First-principles data

Crystal & Symmetry & System & experimental value & Functional & Remark & Result \\
\hline
CuPt$_{3}$ & P$\bar{6}$m2 & on the lattice of Ru3Cu & - & PBE & - & electronic DOS in a window of about ±0.2 eV centered on the Fermi energy 1.210 states/eV per atom; mean Fermi speed 3.809 10⁵ m/s \\
Zr2TiN & P63/mmc & - & - & PBEsol & - & bulk modulus K 141 GPa \\
MoAg & P4/nmm & - & - & PET-OMat-S (machine-learned potential) & - & lowest optical phonon frequency at Γ (imaginary shown as negative) -115.8 cm^-1 \\
Cu$_{2}$AlTi & P4mm & - & - & LDA & - & electronic DOS in a window of about ±0.2 eV centered on the Fermi energy 0.622 states/eV per atom; mean Fermi speed 3.767 10⁵ m/s \\
In$_{2}$AgTi & P3m1 & - & - & PBEsol & doubtful: the cell is unstable against strain in DFT & C$_{11}$ 100.3 GPa; C$_{12}$ 73.45 GPa; C$_{13}$ 54.45 GPa; C$_{33}$ 117.0 GPa; C$_{44}$ -61.93 GPa \\
AlB2-type NbB$_{2}$ & - & -2% uniaxial strain along [11-20] & - & PBEsol & without LO-TO splitting & ω$_{max}$(Γ) 858 cm^-1 \\
RhCu$_{3}$ & Pm$\bar{3}$m & - & - & rSCAN & doubtful: it includes the strain energy of another functional's geometry & mixing energy relative to Rh and Cu in the Fm$\bar{3}$m structure 37.37 meV atom⁻¹ \\
2H-SiC & P6$_{3}$mc & - & SiC (3-layer polytype, F-43m): highest zone-centre phonon 795 cm⁻¹ (Raman) & PBEsol & without LO-TO splitting & ω$_{max}$(Γ) 828 cm^-1 \\